ceria (ceric oxide), +0.75% biaxial strain in the (001) plane
functional: SevenNet-l3i5 (machine-learned potential)
atomic volume: 13.7 Å^3/atom
experimental value: unstrained CeO2 (Fm-3m): volume 13.18 Å³/atom (298 K, diffraction)

CsCl-type PdCu, +1.5% biaxial strain in the (110) plane
functional: GGA-PBEsol
ρ_calc: 10.69 g/cm^3
mean nearest-neighbour distance: 2.555 angstrom
minimum first-shell coordination distance d_min of Cu: 2.555 angstrom
d_max from Cu to its first coordination shell: 2.603 angstrom
lattice strain Δd/d_0 of the (110) planes: -1.309 %

zircon-type lutetium orthoarsenate
functional: GGA-PBEsol
ρ_calc: 6.859 g/cm^3
mean nearest-neighbour distance: 1.798 angstrom
unit cell dimension a: 6.974 angstrom
lattice parameter c: 6.249 angstrom
mean As–neighbor distance (4 nearest neighbors): 1.708 angstrom
experimental value: a = 6.949, c = 6.227 Å (zircon)

cubic Li3AgCl4 [Pm-3m]
functional: PET-OMAD-S (machine-learned potential)
isotropic shear modulus μ (Hill approximation): 16.05 GPa
aggregate Young's modulus Y (VRH): 42.62 GPa
frequency of the highest optical mode at Γ in the computed cell: 232.4 1/cm
ΔH_mix relative to AgCl (Fm-3m) and LiCl (Fm-3m): 26.07 meV atom⁻¹
Poisson's ratio (Voigt–Reuss–Hill average): 0.328
polycrystalline longitudinal sound velocity: 4.482 km s⁻¹

tetragonal ordered Ti0.5Zr0.5C [I4_1/amd]
functional: LDA
mean density of states in a window of roughly ±0.2 eV centred on E_F: 0.153 states/eV per atom

rock-salt BaTe [Fm-3m], +1.5% uniaxial strain along [110]
functional: GGA-PBEsol
bulk modulus K: 31 GPa
experimental value: unstrained BaTe (Fm-3m): bulk modulus 35.8 GPa

hexagonal NbSiC2 [P6_3mc]
functional: PET-OMat-S (machine-learned potential)
E_form: 0.14 eV atom⁻¹

cubic boron monoarsenide
functional: GW (G0W0 from PBE)
calculated E_g: 1.69 eV
experimental value: band gap 1.82 eV (cubic (zinc blende), single crystal, 300 K, UV-visible absorption)